Simulation summary

Compound & Space group & System & Method & Computed smallest direct gap [eV] & observed \\
\hline
tetragonal SrHfO3 & I4/mcm & +1.5% biaxial strain in the (001) plane & HSE06@PBE & 5.805 & SrHfO3 (Pnma): band gap 6.1 eV (film, spectroscopic ellipsometry) \\